Computed values

## RbO3Cl in R3m
r²SCAN+D4 results
atomic volume: 17.0 Å^3/atom
lab value: volume = 17.51 Å³/atom (diffraction)